DFT results

When Mg2ZnO3 (I4/mmm) (-1.6% biaxial strain in the (001) plane) is calculated with SevenNet-0 (machine-learned potential), the volume is 9.7 Å3/atom.
We ran MACE-MPA-0 (machine-learned potential) on CrVO$_{3}$ (R32, No. 155) ((0001) biaxial strain, ε = -1%) and found that its volume is 10.4 Å3/atom.
When TiTaSi$_{4}$ (F222, No. 22) is calculated with PET-OMAD-S (machine-learned potential), the volume is 14.1 Å3/atom.
When SnPb$_{2}$Se$_{2}$Te (P-3m1, No. 164) is calculated with PBE, the volume is 31.1 Å3/atom.
We ran GFN1-xTB (tight binding) on wurtzite BeTe (+0.75% [11-20] uniaxial strain) and found that its volume is 21.5 Å3/atom.
When Y$_{2}$TaNbO$_{8}$ (P-4m2, No. 115) is calculated with PET-MAD-S 1.6 (machine-learned potential), the volume is 14.7 Å3/atom.
We ran PBEsol on Ge5SiN8 (F-43m) and found that its volume is 9.7 Å3/atom.
We ran PBEsol on zincblende MgO and found that its volume is 12.0 Å3/atom. Experiment gives MgO (Fm-3m) a volume of 9.31 Å³/atom (296 K, diffraction).
We ran PBEsol on SnGeN$_{2}$ (Ima2, No. 46) ((001) biaxial strain, ε = -0.75%) and found that its volume is 13.6 Å3/atom.
When Mg$_{2}$HgIn$_{2}$Ga (Pm, No. 6) is calculated with LDA, the volume is 20.8 Å3/atom.
We ran PBE+U on Li$_{3}$Co$_{3}$AgO$_{6}$ (P1, No. 1) and found that its volume is 11.8 Å3/atom.
We ran r2SCAN on CaF$_{2}$ (Fm-3m, No. 225) and found that its volume is 13.4 Å3/atom. In experiments on it, the volume is 13.59 Å³/atom (diffraction).
We ran rVV10 on TaHfCN (Pmm2) and found that its volume is 12.1 Å3/atom.
When CoAg4 (P-1) is calculated with SevenNet-0 (machine-learned potential), the volume is 16.8 Å3/atom.
When beta-NiGa ((110) biaxial strain, ε = -3%) is calculated with SevenNet-0 (machine-learned potential), the volume is 12.1 Å3/atom. In the lab, unstrained NiGa (Pm-3m) shows a volume of 12.02 Å³/atom (diffraction).
We ran PBE+D3(BJ) on AlB$_{5}$N$_{3}$P$_{3}$ (Amm2, No. 38) (under 3 GPa pressure) and found that its volume is 11.1 Å3/atom.
We ran PBE on KO (P-62m) and found that its volume is 19.1 Å3/atom. When KO (Cmce) is measured, the volume is 19.10 Å³/atom (diffraction).
We ran PBE on W$_{5}$N$_{6}$ (P6$_{3}$/mcm, No. 193) and found that its volume is 10.7 Å3/atom.
We ran PET-OMat-S (machine-learned potential) on 3R-CaSi$_{2}$ (R-3m, No. 166) ((0001) biaxial strain, ε = +2.4%) and found that its volume is 23.5 Å3/atom. Experimentally, unstrained CaSi2 (P-3m1) has a volume of 22.25 Å³/atom (diffraction).
We ran PBEsol on MnFeNi$_{2}$ (Imm2, No. 44) ((100) biaxial strain, ε = -0.5%) and found that its volume is 10.6 Å3/atom.
When Sr$_{2}$LaNbO$_{6}$ (Pmm2, No. 25) ((001) biaxial strain, ε = +3%) is calculated with PBEsol, the volume is 17.3 Å3/atom.
We ran SevenNet-0 (machine-learned potential) on Pb$_{2}$FeNbO$_{6}$ (P4/mmm, No. 123) (-2% [001] uniaxial strain) (remark: not the ground state) and found that its volume is 13.2 Å3/atom.
When PtNi (R-3m, No. 166) is calculated with EAM (force field), the volume is 12.7 Å3/atom.
We ran SevenNet-0 (machine-learned potential) on LiFeF$_{4}$ (I4$_{1}$/amd, No. 141) (under 7.5 GPa pressure) (remark: not the ground state) and found that its volume is 10.6 Å3/atom.
When Li (Im-3m, No. 229) is calculated with PBEsol, the volume is 19.7 Å3/atom. Measurements on it find a volume of 21.63 Å³/atom (293 K, diffraction).
We ran r2SCAN+D3(BJ)-ATM on NaMoSO (R3m, No. 160) and found that its volume is 13.5 Å3/atom.
We ran r2SCAN on Cd$_{2}$YNbO$_{6}$ (Fm-3m, No. 225) and found that its volume is 14.0 Å3/atom.
When HfGeSi$_{2}$O$_{8}$ (I-4m2, No. 119) is calculated with MS2, the volume is 10.1 Å3/atom.
We ran RPBE+D3 on Mg$_{3}$ZnO$_{4}$ (Pm-3m, No. 221) and found that its volume is 9.8 Å3/atom.
We ran MACE-MPA-0 (machine-learned potential) on HfN (P6$_{3}$/mmc, No. 194) (+2.4% [0001] uniaxial strain) and found that its volume is 11.8 Å3/atom. In experiments on unstrained HfN (Fm-3m), the volume is 11.53 Å³/atom (diffraction).
We ran PBEsol on FeCo$_{3}$GeSi$_{3}$ (R3, No. 146) and found that its volume is 10.9 Å3/atom.
We ran rev-vdW-DF2 on defect stannite ZnGa$_{2}$S$_{4}$ and found that its volume is 20.7 Å3/atom.